DFT results

| formula | space group | system | method | remark | result | measured |
|---|---|---|---|---|---|---|
| beta-vanadium pentoxide | P2_1/m | - | PBE+D3(BJ) | - | lattice constant a 6.308 Å; lattice constant b 3.559 Å; lattice constant c 7.226 Å | a = 7.102, b = 3.567, c = 6.274 Å (powder X-ray diffraction, on the paper's own axes) |
| Cs2TlFeF6 | Fm-3m | Hg substituting for Tl, 1 in 4 | DFT (LDA) | - | lattice constant a 8.929 Å; mean distance from the doped site to its 6 nearest neighbours 2.538 Å; change in volume per atom -1.363 % | - |
| TaMoSe4 | P-6m2 | Nb replacing Ta (Nb(Ta)), 1/4 substitution | PBE+D3(BJ) | - | lattice constant a 3.351 Å; lattice constant c 12.64 Å; mean distance from the doped site to its 6 nearest neighbours 2.582 Å; change in volume per atom -0.146 % | - |
| Pb3SnO4 | P4mm | - | rev-vdW-DF2 | - | lattice constant a 3.977 Å; lattice constant c 10.04 Å | - |
| Sr3VMnO8 | R3m | - | DFT-PBEsol | - | lattice constant a 5.535 Å; lattice constant c 20.11 Å | - |
| Al3B2P5 | Cm | S replacing P (S(P)) (next to 1 Al and 3 B), 1/15 substitution | DFT-PBE | - | lattice constant a 6.315 Å; lattice constant b 18.39 Å; lattice constant c 3.679 Å; mean distance from the doped site to its 4 nearest neighbours 2.373 Å; change in volume per atom 1.351 % | - |
| In2GaAlN4 | P3m1 | - | DFT-PBE | - | lattice constant a 3.366 Å; lattice constant c 11.07 Å; density 5.845 g/cm³; mean distance to the nearest neighbour 1.993 Å; shortest distance between two atoms 1.878 Å | - |
| rock-salt scandium nitride | - | Hf replacing Sc (Hf(Sc)), 1/16 substitution | DFT-PBE | - | lattice constant a 4.517 Å; mean distance from the doped site to its 6 nearest neighbours 2.225 Å; change in volume per atom -0.046 % | - |
| CuGaS2 (copper gallium sulfide) | Cm | biaxially strained by -1% in the (10-10) plane | DFT-PBE | - | lattice constant a 6.642 Å; lattice constant b 3.762 Å; lattice constant c 6.166 Å | - |
| ScAlN2 | Cm | Ge substituting for Al (site 3 of 3), 1 in 9 | DFT (r2SCAN) | - | lattice constant a 10.06 Å; lattice constant b 3.018 Å; lattice constant c 8.684 Å; mean distance from the doped site to its 6 nearest neighbours 2.089 Å; change in volume per atom 0.258 % | - |
| LaNiSi2 | Cmcm | - | DFT-PBE | - | lattice constant a 4.228 Å; lattice constant b 16.64 Å; lattice constant c 4.115 Å; density 5.821 g/cm³; mean distance to the nearest neighbour 2.548 Å; shortest distance between two atoms 2.350 Å | - |
| InGaZnO4 (IGZO) | R3m | Sn replacing Ga (Sn(Ga)), 1/4 substitution | DFT-PBEsol | - | lattice constant a 3.361 Å; lattice constant c 25.96 Å; mean distance from the doped site to its 5 nearest neighbours 2.035 Å; change in volume per atom 3.668 % | - |
| CsRbAu2Se2 | Amm2 | - | DFT-PBE | - | lattice constant a 7.278 Å; lattice constant b 7.168 Å; lattice constant c 8.678 Å; density 5.651 g/cm³; mean distance to the nearest neighbour 2.831 Å; shortest distance between two atoms 2.450 Å | - |
| RhCuAl2 | Pmm2 | Zn replacing Cu (Zn(Cu)) (site 1 of 3), 1/6 substitution | DFT (r2SCAN) | - | lattice constant a 2.975 Å; lattice constant b 6.044 Å; lattice constant c 8.821 Å; mean distance from the doped site to its 8 nearest neighbours 2.630 Å; change in volume per atom 1.073 % | - |
| Ga2Al2SnO8 | C2/m | P replacing O (P(O)) (next to 2 Al and 1 Sn), 4.17% P-doped | DFT-PBE | - | lattice constant a 12.02 Å; lattice constant b 3.131 Å; lattice constant c 9.601 Å; mean distance from the doped site to its 3 nearest neighbours 2.320 Å; change in volume per atom 4.597 % | - |
| S (sulfur) | P3_121 | - | PBE+D3(BJ) | doubtful | lattice constant a 4.270 Å | - |